Computed values

Compound & Symmetry & System & Method & Remark & Result & measured \\
\hline
ZrSnPt$_2$S$_8$ & C2/m & - & PET-OMat-S (machine-learned potential) & without LO-TO splitting & highest Γ-point phonon frequency 324 1/cm & - \\
BaNiHfO$_4$ & I4mm & - & PET-OMat-S (machine-learned potential) & - & lowest optical-branch frequency at the BZ center (negative for an imaginary mode) -36.49 1/cm & - \\
RbCs$_4$I$_3$Br$_2$ & P4/mmm & - & GGA-PBEsol & - & m$_e$* 0.29 m_e & - \\
cubic Rb$_2$S & - & pressure: 3 GPa & GGA-PBE & - & static k value 5 & - \\
MoCoAl$_{10}$ & R$\bar{3}$ & uniaxial strain ε = -0.5% along [1$\bar{1}$00] & LDA & - & lattice parameter a 4.835 Å; unit-cell parameter c 25.70 Å; density 4.053 g/cm^3; average nearest-neighbor distance ⟨d$_{NN}$⟩ 2.638 Å; minimum distance from Mo to its nearest neighbors 2.697 Å; maximum distance from Mo to its first-shell neighbors 2.802 Å & - \\
SiO$_2$ & P6$_2$22 & -0.75% biaxial strain parallel to (10$\bar{1}$0) & non-SCC DFTB (tight binding) & - & V/N 13 Å³ per atom & unstrained SiO2 (P6222): volume = 13.23 Å³/atom (diffraction) \\
Ir$_2$ZnSi$_2$ & P$\bar{3}$m1 & +1.5% biaxial strain parallel to (0001) & GGA-PBE & - & V/N 15 Å³ per atom & - \\
Li$_3$LaBi$_2$ & P$\bar{3}$m1 & -1% biaxial strain parallel to (0001) & r2SCAN+D3(BJ)-ATM & - & theoretical band gap E$_g$ 0.4 eV & - \\
In6GaAs7 & R3m & +1% biaxial strain in the (0001) plane, other dimensions held & GGA-PBE & - & average nearest-neighbor distance ⟨d$_{NN}$⟩ 2.655 Å; minimum distance from As to its nearest neighbors 2.505 Å; maximum distance from As to its first-shell neighbors 2.695 Å & - \\
ReSTe & F-43m & +4.5% shear strain between [001] and [110] & r²SCAN & - & theoretical band gap E$_g$ 0.0 eV & - \\
HfWTi$_2$O$_8$ & C222 & +2% biaxial strain parallel to (001) & GGA-PBEsol & - & maximum distance from Ti to its first-shell neighbors 2.040 Å; lattice strain perpendicular to the (001) planes -2.491 % & - \\
RbSbF$_6$ & R$\bar{3}$ & using the CsSbF$_6$ cell parameters & PBE0@PBE & - & theoretical E$_g$ (direct) 8.183 eV & - \\
SrCaSn$_2$O$_6$ & P4/mmm & - & GGA-PBE & - & ΔH$_f$ -2.1 eV per atom & - \\
Cd$_3$HgS$_3$Se & P3m1 & [1$\bar{1}$00]–[11$\bar{2}$0] shear strain: +2.4% & GGA-PBE & - & average nearest-neighbor distance ⟨d$_{NN}$⟩ 2.592 Å; minimum distance from Se to its nearest neighbors 2.668 Å; maximum distance from Se to its first-shell neighbors 2.694 Å & - \\
MgY$_2$NiAg & Cmmm & - & BLYP & doubtful & electronic density of states near the Fermi level (within about 0.2 eV) 0.722 states/eV per atom & - \\
In$_4$AlP$_5$ & Imm2 & pressure: 8 GPa & HSE06@PBE & - & theoretical E$_g$ (direct) 2.144 eV & Al0.2In0.8P (P63mc): band gap = 1.8 eV (nanostructure, 300 K, broad cathodoluminescence peak assigned to the shell) \\
K2BrI & P4/mmm & - & GGA-PBE & - & density 3.195 g/cm^3; average nearest-neighbor distance ⟨d$_{NN}$⟩ 3.609 Å; lattice parameter a 4.200 Å; unit-cell parameter c 8.397 Å; average nearest-neighbor distance at the 14-coordinate K site 3.879 Å & - \\
V$_2$WCrN$_2$ & P4mm & - & PET-OMat-S (machine-learned potential) & - & Hill-averaged shear modulus G$_H$ 129.4 GPa; aggregate Young's modulus Y (VRH) 336.4 GPa; c$_{11}$ 436.4 GPa; c$_{12}$ 187.6 GPa; c$_{13}$ 195.0 GPa; c$_{33}$ 498.7 GPa & - \\
Zn$_2$HfGeO$_6$ & R3 & using the Zn$_2$HfSnO$_6$ cell parameters & HSE06@PBE & - & theoretical band gap E$_g$ 4.4 eV & - \\
NbSn$_3$S$_4$Se$_4$ & Pm & - & LDA & - & ΔH$_f$ -0.4 eV per atom & - \\
TeMoO$_6$ & P2$_1$/m & using the WMoO$_6$ cell parameters & r²SCAN & doubtful & electronic density of states near the Fermi level (within about 0.4 eV) 0.135 states/eV per atom & - \\
TlCuMnO2 & Pnma & - & PBE+U & - & magnetization M 0.0 μB/atom & - \\
matlockite-type BaFI & P4/nmm & +1.6% uniaxial strain along [100], other dimensions held & mBJ & - & theoretical E$_g$ (direct) 4.943 eV & - \\
wurtzite InSb & P63mc & +1.6% uniaxial strain along [1-100] & mBJ & doubtful: so small a gap may close between the k-points & theoretical band gap E$_g$ 0.0 eV & unstrained InSb (zinc blende, F-43m): band gap = 0.17 eV (300 K, FTIR transmittance) \\
CoNiF$_4$ & Cmmm & [001]–[010] shear strain: +1.2% & optB88-vdW & - & theoretical band gap E$_g$ 0.0 eV & - \\
Sr$_2$NI & R$\bar{3}$m & - & r²SCAN & - & V/N 27 Å³ per atom & volume = 26.83 Å³/atom (diffraction) \\
MnNi$_3$ & Pm$\bar{3}$m & using the MnPt$_3$ cell parameters & RPBE & - & magnetization M 1.4 μB/atom & unstrained MnNi3 (Cu3Au type, Pm-3m): saturation moment per atom = 1.1 μB (0 K, ordered state) \\
Mn$_3$CoSi$_4$ & R3 & -3% [0001] uniaxial strain, lateral dimensions fixed & GGA-PBE & doubtful & E$_{strain}$ 13.32 meV atom⁻¹ & - \\
W2MoReS8 & P3m1 & - & r2SCAN+D3(BJ) & doubtful: it includes the strain energy of another functional's geometry & ΔH$_f$ -0.8 eV per atom & - \\
Ba2ZrTiO6 & P4/mmm & -2.4% biaxial strain in the (001) plane & rigid-ion Morse (force field) & - & E$_{strain}$ 18.23 meV atom⁻¹; mean biaxial stress (tension positive) -9.315 GPa & - \\
InGaB2N4 & P-42m & - & GGA-PBE & - & static k value 15 & - \\
Sb2Te3 & - & sheet & GGA-PBE & - & valence band maximum below the vacuum level 5.0 eV & - \\